DFT results

rhombohedral Al2GaInN3P (R3m), superlattice with 2/2 periodicity; DFT (PBEsol); DOS within ~0.4 eV of E<sub>F</sub> 0.114 states/eV per atom
RhPtAg (P2/m, No. 10), 1:1 superlattice; MACE-MPA-0 (machine-learned potential); enthalpy of formation 0.1 eV per atom
ordered Sr<sub>0.5</sub>Ca<sub>0.5</sub>O (R-3m, No. 166), 1:1 superlattice; DFT (r2SCAN); θ<sub>D</sub> from the mean sound velocity 528.2 K
CeGdNiZn<sub>3</sub> (Pmm2, No. 25), 1:1 superlattice; DFT (PBEsol); DOS within ~0.4 eV of E<sub>F</sub> 1.592 states/eV per atom; spin polarization near the Fermi level -2.40 %; highest spin moment of any atom 6.818 μB
CsZnP (P6<sub>3</sub>/mmc, No. 194); DFT (PBEsol) (remark: doubtful); average high-frequency dielectric constant 8.904; polarization-averaged long-wavelength refractive index 2.984
CdZn<sub>5</sub>Se<sub>6</sub> (R3, No. 146); DFT (r2SCAN); hole effective mass (harmonic mean over directions) 0.328 mₑ
TiNb<sub>4</sub>In (Amm2, No. 38); PET-OMat-S (machine-learned potential); θ<sub>D</sub> from the mean sound velocity 256.6 K
cubic BaPbO<sub>3</sub>; r2SCAN+rVV10; cell volume per atom 16 Å3/atom; vs measured: BaPbO3 (C2/m): volume 15.47 Å³/atom (diffraction)
Ba<sub>4</sub>CuAuAs<sub>2</sub> (P4/mmm, No. 123), 1:1 superlattice; DFT (PBEsol); calculated bandgap energy 0.3 eV
HgSnSe (Cmme, No. 67); AM05; DOS within ~0.4 eV of E<sub>F</sub> 0.163 states/eV per atom
BiTeSe (C2/m, No. 12); DFT (PBEsol); a 15.05 Å; unit-cell edge length b 4.298 Å; lattice parameter c 5.837 Å; mass density 7.344 g/cm^3; avg. NN distance r<sub>NN</sub> 2.821 Å; angle between the a and c axes of the conventional cell 95.57 °
HfZrCdC (Amm2, No. 38), 1:1 superlattice; PET-OMat-S (machine-learned potential); enthalpy of formation -0.6 eV per atom
L21 NbCo<sub>2</sub>Al; SCAN; enthalpy of formation -0.6 eV per atom
CaMgCu<sub>2</sub> (P4/mmm, No. 123); DFT (r2SCAN); cell volume per atom 19 Å3/atom
LuOBr, two-dimensional crystal; HSE06+D3; a 3.752 Å; avg. NN distance r<sub>NN</sub> 2.452 Å; thickness d from the bottommost to the topmost atom 6.600 Å
YbPd2Pt (P4/mmm); DFT (LDA); calculated bandgap energy 0.0 eV
NbSeS (R3m, No. 160), 1:1 superlattice; HSE12; calculated bandgap energy 0.0 eV
ordered HfZrCSe<sub>0.5</sub>S<sub>0.5</sub> (P3m1, No. 156), 2:2 superlattice; DFT (r2SCAN); cell volume per atom 16 Å3/atom
Tb<sub>2</sub>CuInC (P4/mmm, No. 123); SevenNet-0 (machine-learned potential); B<sub>0</sub> 86 GPa
3R-NbS<sub>2</sub> (R3m, No. 160); GFN1-xTB (tight binding) (remark: doubtful: it relaxed to a cell whose proportions differ from the given one's by over 8%); cell volume per atom 16 Å3/atom
PrCuO<sub>3</sub> (R-3c, No. 167); SevenNet-l3i5 (machine-learned potential); highest Gamma-point phonon wavenumber of the calculated cell 519.6 1/cm
InAlSe3 (R3m); r2SCAN+D3(BJ); hole effective mass (harmonic mean over directions) 0.813 mₑ
ordered ScTe<sub>0.5</sub>Se<sub>0.5</sub> (R3m, No. 160); DFT (r2SCAN); cell volume per atom 23 Å3/atom
Hf<sub>2</sub>As (I4/mmm, No. 139); PET-OMAD-S (machine-learned potential); cell volume per atom 19 Å3/atom